PBEsol+SOC run on AgCu2GaS4 (Pmn2_1), uniaxial [001] strain of -3%, laterally clamped finished: electronic density of states near the Fermi level (within about 0.4 eV) = 0.654 states/eV per atom
SOGGA run on Ti2Cu3 (P4/nmm) finished: net magnetic moment μ = 0.1 μB/atom
OFR2 run on WNi7 (Fm-3m) finished: electronic density of states near the Fermi level (within about 0.2 eV) = 0.969 states/eV per atom, electron spin polarization in an energy window around EF = -35.24 %
MS2 run on W4S3Se5 (Pm), +1.6% biaxial strain in the (001) plane, other dimensions held finished: harmonic mean of the directional hole effective masses = 0.739 m_0
DFT-PBEsol run on ordered Al0.8Ga0.2N (I-4m2) finished: cell volume per atom = 11 Å^3/atom
r2SCAN0 run on chalcopyrite ZnGeAs2 finished: calculated minimum direct band gap = 1.812 eV [experimental value: band gap 1.15 eV]
SCAN run on LaTiNi2Ge2 (P-3m1), +3% equibiaxial strain in (0001) finished: electronic density of states near the Fermi level (within about 0.2 eV) = 0.662 states/eV per atom
DFT-r2SCAN run on Mn3Co4Si (P4/mmm) finished: electronic density of states near the Fermi level (within about 0.2 eV) = 0.522 states/eV per atom, electron spin polarization in an energy window around EF = 68.14 %, highest spin moment of any atom = 3.396 Bohr magnetons
HSE06+D3(BJ) run on C6H4S4 (P2_1/c) finished: calculated minimum direct band gap = 2.196 eV, harmonic mean of the directional hole effective masses = 1.984 m_0
DFT-PBEsol run on Ba2PbZr3O9 (C2), +2.4% equibiaxial strain in (100) finished: strain-induced change in total energy = 12.91 meV atom⁻¹, direction-averaged in-plane stress σip (positive for tension) = 5.900 GPa
DFT-r2SCAN run on ScSbTe (P4/nmm) finished: c44 = 19.40 GPa, polycrystalline Poisson's ratio ν (Hill average) = 0.299, longitudinal acoustic velocity (polycrystalline average) = 4.171 km/s, isotropic aggregate VS = 2.235 km/s, elastic Debye temperature θD = 252.3 K
SCAN+rVV10 run on PbCdSn2Se4 (I4/mmm), lattice fixed to that of PbCdSn2S4 finished: electronic density of states near the Fermi level (within about 0.2 eV) = 0.064 states/eV per atom
DFT-r2SCAN run on SnHg5S3TeSe2 (Cm) finished: ρ = 8.175 g/cc, mean nearest-neighbour distance = 2.610 Å, lattice constant a = 20.80 Å, unit-cell edge length b = 4.039 Å, c = 7.591 Å, β (conventional cell) = 106.7 deg
rVV10 run on TeSe2 (C2) finished: incompressibility = 28 GPa
HISS run on Au7AgCuSn3 (Imm2) finished: electronic density of states near the Fermi level (within about 0.4 eV) = 0.262 states/eV per atom
DFT-PBEsol run on SrCd2InGe (I4mm) finished: electronic density of states near the Fermi level (within about 0.2 eV) = 0.228 states/eV per atom
DFT (LDA) run on SrTiIrGa (F-43m) finished: harmonic mean of the directional hole effective masses = 0.394 m_0
r2SCAN+D3(BJ) run on C21H12OSe2 (P2/c) (remark: doubtful: the cells may differ in a second way, such as a distortion that only some of them made, so their differences needn't come from the stated change) finished: softest optical mode frequency at q = 0 (negative if unstable) = 30.66 cm-1
DFT-PBEsol run on VFe2C (Pna2_1), uniaxial [100] strain of -2.25%, laterally clamped finished: mean nearest-neighbour distance = 1.959 Å, distance from carbon to the closest atom in its first coordination shell = 1.907 Å, longest center-to-vertex distance in the C coordination polyhedron = 2.392 Å
DFT-PBEsol run on Ni3AuInBi (P-6m2) finished: cell volume per atom = 16 Å^3/atom
DFT-HSE06 run on hemusite (Cu6SnMoS8), sheared by +1.8% between the [110] and [001] axes (remark: doubtful) finished: electron effective mass = 1.97 m_0
PET-OMat-S+D3(BJ) (machine-learned potential) run on C18H16N2O4 (P-1), at 4.5 gigapascals (remark: without LO-TO splitting) finished: highest-frequency Γ mode without LO–TO splitting = 3217 cm-1
DFT (LDA) run on GaP5 (Cc), at 6 gigapascals finished: calculated E_gap = 0.0 eV
AM05 run on chalcopyrite AgAlSe2 (I-42d), -1% biaxial strain in the (001) plane finished: strain-induced change in total energy = 0.894 meV atom⁻¹, direction-averaged in-plane stress σip (positive for tension) = -0.587 GPa